optB86b-vdW run on tantalum ditelluride [Cmc21] finished: calculated bandgap energy = 0.00 eV [experiment: TaTe2 (C2/m): band gap 0 eV (metallic, no gap)]
r2SCAN run on Hf7Mo9Si8 [Pm], Cu as a dilute alloying solute finished: E_sol(Cu) = 0.48 eV, Cu dissolution enthalpy under solute-saturated conditions = 0.48 eV, misfit volume of Cu = -3.2 Å3, heat of solution at saturation minus that from the element = 0.00 eV
the study of adsorption in BEEF-vdW (on RPBE's structures) run on Ni12GaB5 (111) [Immm] finished: BEEF-vdW ensemble uncertainty in the H adsorption energy = 0.08 eV, standard deviation σ_BEEF of the binding energy of adsorbed CO = 0.18 eV, Bayesian error estimate (BEEF-vdW) for the difference in hydrogen and CO adsorption energies = 0.12 eV
r2SCAN+rVV10 run on MgSnBi2 [I-42d] (remark: with most of the surface rearranged) finished: elongation of the Wulff polyhedron = 1.11, ECS flatness = 1, Wulff area ratio A_{hkl}/A_total for the dominant form = 35 %, area-averaged γ of the equilibrium crystal shape (ECS) = 0.49 J m⁻², formation energy E_f of 5 nm NPs = 0.113 eV/atom, equilibrium morphology sphericity = 0.96
r2SCAN run on Ti5N6 [P-4m2] finished: Wulff area ratio A_{hkl}/A_total for the dominant form = 92 %, ECS flatness = 23.37, elongation of the Wulff polyhedron = 1, equilibrium morphology sphericity = 0.27
PBEsol run on HfTi2O6 [Fddd], compare: mixture finished: volume V from the PBE functional revised for solids (PBEsol) = 12.18 Å³/atom, PBEsol formation energy = -3.237 eV/atom
G0W0 with spin-orbit coupling run on W3Te2Se4 [Cm] finished: calculated bandgap energy = 1.11 eV
HSE06 run on ZnAu2SiSe4 [I-4] finished: calculated minimum vertical gap between the valence and conduction bands = 0.84 eV, calculated E_g^SOC = 0.78 eV
r2SCAN+rVV10 run on YBi14MoAs8S12 [Cm] finished: E_f = -0.31 eV/atom
HSE06 run on ZnGa2HfN4 [Pmn21] finished: calculated minimum vertical gap between the valence and conduction bands = 3.89 eV, calculated E_g^SOC = 3.42 eV, density ρ = 7.34 g/cm3, signed distance to the hull of all other phases (positive above) = 73 meV/atom
r2SCAN run on Al3TaO7 [P-1] finished: shear modulus of elasticity = 112 GPa, Young's modulus of elasticity = 285 GPa
spin-polarised G0W0 from r2SCAN run on Mg3VS4 [Cmmm], start: r²SCAN finished: energy of the lowest unoccupied d state above the CBM (G0W0 from r2SCAN) = 0.28 eV
r2SCAN run on Hf2Ru5Ga2 (191) [Cmcm] finished: r²SCAN adsorption energy E_ads of molecularly adsorbed N2 = -1.53 eV
r2SCAN run on Pt6B [C2/c], (001) surface finished: surface energy σ = 1.57 J m⁻²
r2SCAN+rVV10 run on Ca2Sn5Te8 [P4/mmm] finished: atomic volume = 32.5 Å³/atom
HSE06 run on Ra3SnO [Imma] finished: atomic volume = 35.9 Å³/atom